First-principles data

According to DFT (PBEsol), the rutile vanadium dioxide (001) surface (P42/mnm) (5.6 Å film) has a nearest-neighbor distance averaged over all atoms of 1.773 Å, a separation of the film's two opposite outermost atomic planes of 4.414 Å and a minimum interatomic distance of 1.739 Å.
At the DFT-LDA level, HfPtSSe3 (Pm) (remark: without LO-TO splitting) shows an ω_max(Γ) of 388 cm^-1.
At the HSE06@PBE level, an In atom occupying an Al lattice site in ordered Al0.5Ga1.5O3 (R3) (1 in 4) shows a calculated largest energy gap near the Fermi level of 4.623 eV and a calculated E_LUMO − E_HOMO of 4.623 eV. When Al0.5Ga1.5O3 (alloy, monoclinic beta, C2/m) is measured, the band gap is 5.15 eV (film, XPS energy loss onset).
At the revPBE+D3(BJ) level, a neutral P vacancy in Al4PAs2Sb (Pmm2) (32-atom cell, from the pure elements) (remark: doubtful: it includes the strain energy of another functional's geometry) shows a defect formation enthalpy ΔH_f of 4.38 eV.